Simulation summary

| formula | symmetry | system | method | calculated band gap [eV] | expt. |
|---|---|---|---|---|---|
| TaSeTe | P3m1 | 2D slab, 4 monolayers | r²SCAN+SOC | 0.00 | - |
| MoRh4 | I4/m | - | WC | 0.00 | - |
| Zr4Zn3Al | P4/mmm | (110) face, 4.3 Å thick film | HSE06 | 0.00 | - |
| Hf2TiSe4Te2 | Cm | - | rev-vdW-DF2 | 0.00 | - |
| Sc3AsTe | P21/m | (100) surface, 6.4 Å film | LDA | 0.00 | - |
| Nb3Au | P4/mmm | (110) face, 11.9 Å thick film | r2SCAN | 0.00 | bulk Nb3Au (Pm-3n): band gap 0 eV (a metal, no gap) |
| Ca2Mn2P2N | C2/m | (010) face, 3.7 Å thick film | HSE06 | 0.00 | - |
| Zr8Ir3Rh3Co2 | Cm | - | HSE06 | 0.00 | - |